Simulation summary

r2SCAN predicts that In4NSbAs2 (Pm) has a volume per atom of 26.1 A^3/atom. LDA gives ZnMgBa6O8 (R32) a volume per atom of 17.8 A^3/atom. PBEsol predicts that Sn3Ca2O8 (C2/m) (+2% uniaxial strain along [010]) has a volume per atom of 13.9 A^3/atom. PBEsol gives Cd4SSe2Te (I-4) a volume per atom of 28.6 A^3/atom. r2SCAN predicts that Al2B3N5 (R3m) (at 5 GPa) has a volume per atom of 7.6 A^3/atom. AM05 predicts that Li2GeSe2Te (Imm2) (+1.5% biaxial strain in the (001) plane) has a volume per atom of 26.1 A^3/atom. PET-OMat-S (machine-learned potential) predicts that Mg2EuAs2 (P-3m1) has a volume per atom of 24.6 A^3/atom. PBEsol predicts that face-centered cubic Au (+3% uniaxial strain along [001]) has a volume per atom of 17.1 A^3/atom. When unstrained Au (Fm-3m) is measured, the volume is 16.88 Å³/atom (293 K, diffraction).